Task: estimate the PBEsol result for Lu2AgTl [#225] (P = 3 GPa) (remark: without LO-TO splitting).
Answer: highest-frequency Γ mode without LO–TO splitting 111 cm⁻¹

Q: What does LDA give for H2CdO2 [P-3m1] (remark: without LO-TO splitting)?
A: The highest-frequency Γ mode without LO–TO splitting is 3544 cm⁻¹.
As measured, it has a highest zone-centre phonon of 3607 cm⁻¹ (powder, infrared absorption).

Q: What does MACE-MPA-0 (machine-learned potential) give for ordered CdS0.5Te0.5 [#156] (remark: without LO-TO splitting)?
A: The highest-frequency Γ mode without LO–TO splitting is 227 cm⁻¹.

Task: estimate the PBE result for Na2TaNbO6 [Fm-3m] (remark: without LO-TO splitting).
Answer: highest-frequency Γ mode without LO–TO splitting 928 cm⁻¹

Task: estimate the PBEsol result for GaAl2Bi3 [P3m1] (remark: without LO-TO splitting).
Answer: highest-frequency Γ mode without LO–TO splitting 291 cm⁻¹

Q: What does PBE give for MoP [P-6m2] (at 10 GPa) (remark: without LO-TO splitting)?
A: The highest-frequency Γ mode without LO–TO splitting is 426 cm⁻¹.
Experiment gives MoP (P-6m2) at ambient pressure a highest zone-centre phonon of 409 cm⁻¹ (single crystal, Raman at room temperature).

Q: What does PBE give for TiMoIrAg [#25] (remark: without LO-TO splitting)?
A: The highest-frequency Γ mode without LO–TO splitting is 256 cm⁻¹.

Task: estimate the PET-OMat-S (machine-learned potential) result for MgCu3O4 [P3m1] (remark: without LO-TO splitting).
Answer: highest-frequency Γ mode without LO–TO splitting 564 cm⁻¹

Task: estimate the PBEsol result for cooperite (platinum(II) sulfide) (ε_biax = +1.5% in the (100) plane) (remark: without LO-TO splitting).
Answer: highest-frequency Γ mode without LO–TO splitting 457 cm⁻¹

Task: estimate the PBE result for α-RbAlF4 [P4/mbm] (remark: without LO-TO splitting).
Answer: highest-frequency Γ mode without LO–TO splitting 643 cm⁻¹

Task: estimate the EAM (force field) result for WMo2 [#164] (ε_biax = +3.6% in the (0001) plane, all other strains zero) (remark: without LO-TO splitting).
Answer: highest-frequency Γ mode without LO–TO splitting 220 cm⁻¹

Q: What does PBE give for ScBN2 [#156] (remark: without LO-TO splitting)?
A: The highest-frequency Γ mode without LO–TO splitting is 1062 cm⁻¹.

Q: What does WC give for RuNiAl2 [#123] (remark: without LO-TO splitting)?
A: The highest-frequency Γ mode without LO–TO splitting is 391 cm⁻¹.

Q: What does PBE give for ScGaAlN3 [#156] (cell parameters taken from ScInAlN3) (remark: without LO-TO splitting)?
A: The highest-frequency Γ mode without LO–TO splitting is 602 cm⁻¹.

Q: What does PBE give for Ti2CoCu [Pm] (remark: without LO-TO splitting)?
A: The highest-frequency Γ mode without LO–TO splitting is 289 cm⁻¹.

Task: estimate the PBE result for InAl2AsSb2 [#156] (remark: without LO-TO splitting).
Answer: highest-frequency Γ mode without LO–TO splitting 316 cm⁻¹

Task: estimate the PET-OMat-S (machine-learned potential) result for Ge3Hf3N8 [#174] (remark: without LO-TO splitting).
Answer: highest-frequency Γ mode without LO–TO splitting 835 cm⁻¹

Q: What does PBE give for a two-dimensional (2D) nanosheet of WSeTe (biaxial strain ε_∥ = +1.6%) (remark: without LO-TO splitting)?
A: The highest-frequency Γ mode without LO–TO splitting is 269 cm⁻¹.

Q: What does PBEsol give for ordered Sc0.25Ga0.75N [#221] (ε_biax = +1.5% in the (110) plane) (remark: doubtful; without LO-TO splitting)?
A: The highest-frequency Γ mode without LO–TO splitting is 571 cm⁻¹.

Q: What does MACE-MPA-0 (machine-learned potential) give for Li2SrNb2Se7 [#139] (remark: without LO-TO splitting)?
A: The highest-frequency Γ mode without LO–TO splitting is 301 cm⁻¹.

Q: What does CHGNet 0.3.0 (machine-learned potential) give for RhSn [#194] (remark: without LO-TO splitting)?
A: The highest-frequency Γ mode without LO–TO splitting is 138 cm⁻¹.

Q: What does LDA give for PtPb2 [P-3m1] (remark: without LO-TO splitting)?
A: The highest-frequency Γ mode without LO–TO splitting is 122 cm⁻¹.

Q: What does MACE-MPA-0 (machine-learned potential) give for ordered InGa0.5Al0.5Se3 [#187] (remark: without LO-TO splitting)?
A: The highest-frequency Γ mode without LO–TO splitting is 311 cm⁻¹.

Task: estimate the SevenNet-0+D3(BJ) (machine-learned potential) result for Hf3S4Se2 [#164] (remark: without LO-TO splitting).
Answer: highest-frequency Γ mode without LO–TO splitting 334 cm⁻¹